Simulation summary

formula  space group  system  experiment  theory  remark  result
intermetallic TiMo2Al9  No. 69  -  -  BLYP  doubtful: it includes the strain energy of another functional's geometry  enthalpy of formation -0.33 eV/atom
SrSO4  No. 141  -  SrSO4 (Pnma): volume 12.83 Å³/atom (diffraction)  r2SCAN  -  atomic volume 14.0 Å3/atom
Si5C  No. 156  -  -  GFN1-xTB (tight binding)  without LO-TO splitting  highest-frequency Γ mode without LO–TO splitting 636 1/cm
intermetallic AuLi  No. 51  -  -  BEEF-vdW  doubtful: it relaxed to a cell whose proportions differ from the given one's by over 8%  atomic volume 15.9 Å3/atom
AgZr2Al  P4/mmm  -  -  LDA  -  DOS within ~0.2 eV of EF 0.747 states/eV per atom; mean carrier speed at the Fermi energy 3.850 10⁵ m/s; VRH shear modulus G 53.17 GPa; Hill-averaged Young's modulus 139.2 GPa; C11 159.9 GPa; C12 93.81 GPa
ordered Sn0.5Si0.5O2  No. 65  (001)-plane biaxial strain: -3%  -  r2SCAN  -  atomic volume 9.5 Å3/atom
intermetallic MoRuRhPt  No. 47  -  -  LDA (VWN)  -  DOS within ~0.2 eV of EF 0.967 states/eV per atom; mean carrier speed at the Fermi energy 3.940 10⁵ m/s
tin germanide Sn3Ge11  No. 160  -  -  r2SCAN  -  atomic volume 25.4 Å3/atom
ordered ZnSe0.75Te0.25  No. 8  -  -  Stillinger-Weber (force field)  without LO-TO splitting  highest-frequency Γ mode without LO–TO splitting 324 1/cm
scandium manganese silicide ScMn2Si2  No. 139  keeping the ErMn2Si2 lattice  -  r2SCAN  -  net magnetic moment μ 0.95 μB/atom
intermetallic InMg5  No. 123  -  -  PBEsol  -  atomic volume 22.6 Å3/atom
tetragonal zircon BiVO4  -  uniaxially strained by +4.5% along [001]  -  r2SCAN  -  strain averaged over the two transverse directions -1.510 %